Computed values

Within HISS, Sc5ZrRu6 (space group Immm) is found to have a computed VBM–CBM gap of 0.00 eV. Bi substituting for As (next to 3 Ag) in Sr₂AgCuAs₂ (space group P6̄m2, No. 187) (1 in 24) was studied in r2SCAN+rVV10, where its computed gap between the highest occupied and lowest unoccupied levels equals 0.170 eV. Within PBEsol, a neutral Mg-on-Sc antisite (site 1 of 2) in MgSc₂MoO₆ (space group R3, No. 146) (40-atom cell) is found to have a computed largest Eg near the Fermi energy of 2.654 eV and a computed gap between the highest occupied and lowest unoccupied levels of 0.000 eV. P substituting for Te in tetradymite-type Sb2SeTe2 (space group R-3m) (1 in 14) was studied in HSE06+D3(BJ), where its computed largest Eg near the Fermi energy equals 0.407 eV and its computed gap between the highest occupied and lowest unoccupied levels equals 0.000 eV. Experimentally, undoped Sb2SeTe2 (R-3m) has a band gap of 0.34 eV (296 K, optical transmission). K₂PbSn₂Se₄ (space group C2/m, No. 12) was studied in MACE-MPA-0 (machine-learned potential), where its Hill shear modulus equals 6.53 GPa, its VRH Young's modulus equals 17.29 GPa, its polycrystalline Poisson's ratio ν (Hill average) equals 0.324, its polycrystalline longitudinal sound velocity equals 2.297 km s⁻¹, its polycrystalline transverse sound velocity equals 1.173 km s⁻¹ and its θD from the mean sound velocity equals 122.5 K. A neutral Al-on-Ir antisite in IrAgCu₂Al₄ (space group P3m1, No. 156) (32-atom cell) was studied in r²SCAN, where its average outward displacement of the defect's nearest neighbors equals 0.043 Å and its maximum displacement of a host atom from its unrelaxed position equals 0.238 Å. Fr₄HfTe₄ (space group I4̄2m, No. 121) was studied in PET-MAD-S 1.6+D3(BJ) (machine-learned potential), where its Hill shear modulus equals 2.36 GPa, its VRH Young's modulus equals 6.64 GPa, its stiffness matrix element C11 equals 19.90 GPa, its stiffness matrix element C12 equals 6.51 GPa, its stiffness matrix element C13 equals 7.53 GPa and its stiffness matrix element C33 equals 21.89 GPa. The (010) surface of Cu2ZnSnSeTe3 (space group Cm) (4.2 Å film) was studied in GAM, where its valence band maximum below the vacuum level equals 5.15 eV. Within r²SCAN, a neutral Mg-on-Pd antisite (next to 6 Au, 2 Mg and 4 Pd) in Mg₂Pd₅Au₅ (space group C2/m, No. 12) (36-atom cell) is found to have an average DOS within approximately ±0.4 eV of the Fermi level of 0.321 states/eV per atom. Within PBEsol, a neutral In-on-Co antisite in CoCuIn₂ (space group P4/mmm, No. 123) (32-atom cell, from the pure elements) is found to have a defect formation enthalpy ΔHf of 1.70 eV. A neutral native Sn interstitial in Pb₅Sn₃SSe₇ (space group Pm, No. 6) (32-atom cell) was studied in PBEsol, where its computed gap between the highest occupied and lowest unoccupied levels equals 0.000 eV and its computed largest Eg near the Fermi energy equals 0.277 eV. Within HISS, a neutral Ga vacancy in Hf₂GaC (space group R3̄m, No. 166) (28-atom cell) is found to have an average DOS within approximately ±0.4 eV of the Fermi level of 0.271 states/eV per atom. Within HSE06, a (112̄0)-oriented surface of Al₄P₂AsSb (space group P3m1, No. 156) (10.0 Å film) is found to have an average distance from each atom to its closest neighbor of 2.401 Å, a distance between the top and bottom atomic planes of the slab of 9.229 Å and a closest atom–atom distance of 2.287 Å. Within HSE06+D3(BJ), a sheet of GeP (space group R-3m) (4 layers) is found to have a computed Eg (direct) of 1.872 eV. Experiment gives bulk GeP (C2/m) a band gap of 0.9 eV. Within PBEsol, IrPdZnSn (space group I4̄m2, No. 119) is found to have a formation enthalpy of -0.32 eV atom⁻¹. Within r²SCAN, a neutral Ag vacancy in La₂NiAg (space group P2₁/m, No. 11) (32-atom cell, from the pure elements) is found to have a defect formation enthalpy ΔHf of 0.79 eV. Within PBEsol, a (100) film of La₂SnSe₅ (about 12 Å thick (on the ordered crystal's own axes), with S for the outermost Se) is found to have a workfunction of 5.23 eV. Within HSE06, a neutral As vacancy (next to 2 Al and 2 In) in In₃AlAs₄ (space group P4̄m2, No. 115) (32-atom cell) is found to have a computed largest Eg near the Fermi energy of 0.640 eV and a computed gap between the highest occupied and lowest unoccupied levels of 0.000 eV. Within r2SCAN+rVV10, Cd substituting for Ga (site 1 of 2) in BaGa₄O₇ (space group Pmn2₁, No. 31) (1 in 16) is found to have a substitution energy of 4.68 eV. Na₆Ca₃Ge₃Se₂Br₁₆ (space group P1, No. 1) (close pair) was studied in r2SCAN0 (remark: doubtful: it includes the strain energy of another functional's geometry), where its binding energy Eb of the defect pair (negative for attraction) equals -1.181 eV. MgLaIr₂Ge₂ (space group P3̄m1, No. 164) was studied in HSE06 (remark: doubtful: it includes the strain energy of another functional's geometry), where its formation enthalpy equals -0.73 eV atom⁻¹. Within PBEsol, a neutral N vacancy (site 1 of 2) in In₅N₂As₂Sb (space group Cm, No. 8) (30-atom cell) is found to have an average outward displacement of the defect's nearest neighbors of -0.109 Å and a maximum displacement of a host atom from its unrelaxed position of 0.668 Å. The (100) surface of CaZn2GaSi (space group I-4m2) (8.0 Å film) was studied in mBEEF, where its computed VBM–CBM gap equals 0.00 eV. Within HSE06, a (010)-oriented surface of Pd₅Te (space group C2/m, No. 12) (11.9 Å film) is found to have an average DOS within approximately ±0.2 eV of the Fermi level of 0.430 states/eV per atom. CaNi2P4 (space group Fddd) was studied in LDA, where its average DOS within approximately ±0.4 eV of the Fermi level equals 0.391 states/eV per atom. Within SCAN+rVV10, Co₄B₆O₁₃ (space group I4̄3m, No. 217) (remark: not the ground state) is found to have a largest local magnetic moment (spin contribution) of 2.671 μB. Within PBEsol, Fe₂Pt₂Ni₅ (space group C2/m, No. 12) is found to have an average DOS within approximately ±0.2 eV of the Fermi level of 1.106 states/eV per atom, an electron spin polarization in an energy window around EF of -66.76 %, a Hill shear modulus of 88.51 GPa, a VRH Young's modulus of 235.2 GPa, a largest local magnetic moment (spin contribution) of 2.776 μB and a polycrystalline Poisson's ratio ν (Hill average) of 0.329. Within r²SCAN, a neutral Ca vacancy in CaMgSc₂Zn₄ (space group R3̄m, No. 166) (32-atom cell) is found to have an average DOS within approximately ±0.4 eV of the Fermi level of 0.538 states/eV per atom. Within PBEsol, Mn substituting for Fe (next to 3 Fe and 5 Si) in Fe11Si5 (space group Pm-3m) (1 in 22) is found to have an average DOS within approximately ±0.4 eV of the Fermi level of 0.768 states/eV per atom, an electron spin polarization in an energy window around EF of 38.61 %, a total spin magnetic moment of the cell of 23.06 μB and a largest local magnetic moment (spin contribution) of 2.567 μB. The (110) surface of Zr2Ni2GaSb (space group I-42d) (6.3 Å film) was studied in HSE06 (remark: doubtful: it includes the strain energy of another functional's geometry), where its specific surface energy equals 2.00 J m⁻². LaInF₆ (space group Fm3̄m, No. 225) was studied in HSE06, where its computed largest Eg near the Fermi energy equals 8.150 eV and its computed gap between the highest occupied and lowest unoccupied levels equals 8.150 eV. Li substituting for Ag (4-fold site) in LaAg₂Al₂ (space group Cmme, No. 67) (1 in 12) was studied in r2SCAN+SOC (remark: doubtful: it includes the strain energy of another functional's geometry), where its substitution energy equals 0.43 eV.